crystal & space group & case & lab value & functional & remark & result \\
\hline
SnSe & - & sheet & - & DFT (PBEsol) & - & average two-dimensional elastic modulus E_2D 46.40 N/m \\
orthorhombic silicon(IV) oxide & Fddd & ε_biax = +1% in the (001) plane & unstrained SiO2 (P3221): volume = 12.58 Å³/atom (298 K, diffraction) & BKS (force field) & - & cell volume per atom 13.8 Å³ per atom \\
trigonal Fe3MnPtNi intermetallic & P3m1 & - & - & MACE-MPA-0 (machine-learned potential) & - & heat of formation -0.03 eV/atom \\
cubic lithium copper titanium sulfide LiCuTi4S8 & F-43m & +1% [111] uniaxial strain & - & PET-OMAD-S (machine-learned potential) & - & E_strain 0.454 meV/atom; longitudinal stress in uniaxial tension (+) or compression (−) 0.838 GPa \\
trigonal AgIn intermetallic & P3m1 & - & - & DFT (PBEsol) & - & DOS within ~0.2 eV of E_F 0.322 states/eV per atom; mean carrier speed at the Fermi energy 10.23 10⁵ m/s \\
tetragonal copper indium gallium selenide Cu2InGaSe4 & I-4 & +2% biaxial strain in (001), no Poisson relaxation & - & DFT (PBE) & - & E_strain 6.569 meV/atom; mean in-plane stress (negative in compression) 2.232 GPa \\
tetragonal strontium barium titanium oxide SrBaTi2O6 & P4/mmm & ε_biax = +1% in the (001) plane & - & rigid-ion Morse (force field) & - & E_strain 1.761 meV/atom; mean in-plane stress (negative in compression) 2.228 GPa \\
monoclinic ordered SrGa1.5Al2.5 & P2 & - & - & PET-OMat-S (machine-learned potential) & without LO-TO splitting & highest phonon wavenumber at q = 0 (without LO–TO splitting) 352 cm^-1 \\
trigonal titanium(IV) carbide & P3m1 & - & TiC (cubic, Fm-3m): density = 4.92 g/cm³ (theoretical) & DFT (PBE) & - & mass per unit volume 3.626 g/cm^3; mean nearest-neighbour distance 1.831 Å; lattice parameter along the a axis 3.302 Å; c 8.712 Å; mean first-shell distance at the Ti site 2.044 Å \\
trigonal gallium aluminum antimonide GaAl2Sb3 & P3m1 & - & - & PBE0@PBE & - & computed electronic band gap 1.55 eV \\
monoclinic NaGaSi2O6 & C2/c & uniaxially strained by +2.25% along [010], zero transverse strain & - & DFT (PBE) & - & mean nearest-neighbour distance 1.747 Å; smallest first-neighbour distance of gallium 1.958 Å; maximum distance from Ga to its first-shell neighbors 2.161 Å \\
cubic ordered Ta0.25Nb0.75C & Pm-3m & - & - & DFT (PBE) & - & cell volume per atom 11.3 Å³ per atom \\
Co2Al13Sn & Amm2 & - & - & DFT (PBEsol) & - & DOS within ~0.4 eV of E_F 0.524 states/eV per atom \\
rhombohedral ruthenium titanium silicide RuTiSi4 & R-3m & - & - & rSCAN & doubtful: it includes the strain energy of another functional's geometry & heat of formation -0.33 eV/atom \\
hexagonal hafnium rhenium iron antimonide Hf9Re3FeSb & P6_3/mmc & - & - & DFT (PBE) & - & largest local spin magnetic moment μ_spin 1.010 μ_B \\
baddeleyite-type hafnium(IV) oxide & - & - & volume = 11.53 Å³/atom (diffraction) & MACE-MPA-0 (machine-learned potential) & - & cell volume per atom 11.8 Å³ per atom \\
GdLiAl3 & I4mm & - & - & DFT (PBEsol) & - & mass per unit volume 4.300 g/cm^3; mean nearest-neighbour distance 2.606 Å; lattice parameter along the a axis 4.114 Å; c 11.19 Å; average nearest-neighbor distance at the 5-coordinate Li site 2.517 Å \\
orthorhombic vanadium niobium oxide VNbO4 & Cmmm & uniaxially strained by -4.5% along [100], zero transverse strain & - & DFT (PBEsol) & - & mean nearest-neighbour distance 1.932 Å; smallest first-neighbour distance of oxygen 1.908 Å; maximum distance from O to its first-shell neighbors 2.008 Å \\
Cd2BeS2Se & P3m1 & - & - & DFT (PBEsol) & - & lowest zone-center optical phonon frequency (negative if imaginary) 31.21 cm^-1 \\
orthorhombic iridium molybdenum oxide IrMoO4 & Cmmm & under 15 GPa & - & DFT (PBE) & not the ground state & DOS at E_F 0.350 states/eV per atom; spin polarisation near the Fermi level 23.13 %; largest local spin magnetic moment μ_spin 0.546 μ_B \\
tetragonal cobalt nickel silicide CoNiSi4 & P4/mmm & +1.5% [001] uniaxial strain & - & AM05 & - & cell volume per atom 12.6 Å³ per atom \\
rhombohedral lunar caustic & R3m & - & - & GW (G0W0@PBE) & - & computed minimum direct band gap 4.765 eV \\
trigonal TaSiC2 & P3m1 & - & - & SevenNet-l3i5 (machine-learned potential) & - & cell volume per atom 12.3 Å³ per atom \\
rhombohedral lithium vanadium niobium oxide Li2VNbO6 & R3 & - & - & DFT (PBE) & - & computed electronic band gap 2.57 eV \\